Pb2PoS [P6_3/mmc] was studied in r2SCAN+rVV10 (remark: without spin-orbit coupling), where its calculated VBM–CBM gap equals 0.07 eV.
Within HSE06 hybrid DFT, beta-magnesium molybdate is found to have a calculated VBM–CBM gap of 5.20 eV. Experiment gives it a band gap of 4.97 eV (single crystal, optical absorption edge).
Within r2SCAN+rVV10, LaNbF7 [Pmmm] is found to have a calculated VBM–CBM gap of 0.00 eV.
Within HSE06 hybrid DFT, Mn2SiO4 [R-3] is found to have a calculated VBM–CBM gap of 4.02 eV.
BaZrO2 [Pma2] was studied in r2SCAN meta-GGA, where its calculated VBM–CBM gap equals 0.00 eV.
Zn3Sb2As4 [C2/c] was studied in r2SCAN+rVV10, where its calculated VBM–CBM gap equals 0.43 eV.
Within r2SCAN+U, MgMnZr2O5N [P31m] is found to have a calculated VBM–CBM gap of 0.76 eV.
Within r2SCAN meta-GGA, LiHf2O3(BO3) [P21/c] is found to have a calculated VBM–CBM gap of 4.24 eV.